First-principles data

rock-salt CaTe in Fm-3m
functional: r2SCAN0
heat of formation: -2.04 eV atom⁻¹
lab value: formation enthalpy -263.6 kJ/mol (B1, 298.15 K)

smithsonite (ZnCO₃) in R3̄c, no. 167
functional: BEEF-vdW
a: 4.728 angstrom
lattice parameter c: 15.362 angstrom
lab value: a = 4.653, c = 15.025 Å (calcite type (smithsonite), 299 K, X-ray diffraction)

USi2 in I41/amd
functional: vdW-DF-cx
remark: in its own antiferromagnetic order
net magnetization: 0.00 Bohr magnetons per atom

sphalerite-type CdTe
functional: optB88-vdW
modulus of elasticity in shear (isotropic): 12.4 GPa
effective isotropic Young modulus Y: 33.4 GPa
isotropic Poisson's ratio: 0.351
elastic stiffness constant C11: 47.2 GPa
elastic stiffness constant C12: 32.6 GPa
elastic stiffness constant C13: 32.6 GPa
lab value: shear modulus 14.2 GPa, Young's modulus 38.1 GPa (literature aggregate value), Poisson's ratio 0.4, C11 53.3 GPa (single crystal, 293 K, ultrasonic), C12 36.81 GPa (zincblende, 298 K)

α-Zn₃P₂
functional: revPBE+D3
a: 7.934 angstrom
lattice parameter c: 11.181 angstrom
lab value: a = 8.097, c = 11.45 Å (tetragonal)

rhodochrosite (MnCO3) in R-3c
functional: SCAN, Reuss's bound, as under hydrostatic pressure
compression modulus: 110 GPa
lab value: bulk modulus 114 GPa (rhodochrosite)

LiH in Fm3̄m, no. 225
functional: DFT (r2SCAN)
TO phonon frequency at Γ: 604 1/cm
lab value: zone-centre TO phonon 590 cm⁻¹ (6Li isotope, infrared reflectivity)

V₆O₁₃ in C2/m, no. 12
functional: r2SCAN+D3
V spin moment: 0.74 μB
O spin moment: 0.14 μB

Ni3Sn-type Mg₀.₇₅Cd₀.₂₅
functional: HSEsol
a: 6.231 angstrom
lattice parameter c: 5.072 angstrom
lab value: a = 6.31 Å (hP8)

Pd(IO₃)₂ in Pbca, no. 61
functional: HSEsol
calculated band-gap energy: 2.93 eV

braunite Mn₇SiO₁₂
functional: MS2
net magnetization: 0.15 Bohr magnetons per atom

AsI₃ in R3̄, no. 148
functional: hybrid DFT (HSE06)
volume: 48.9 Å^3/atom
lab value: volume 40.19 Å³/atom (diffraction)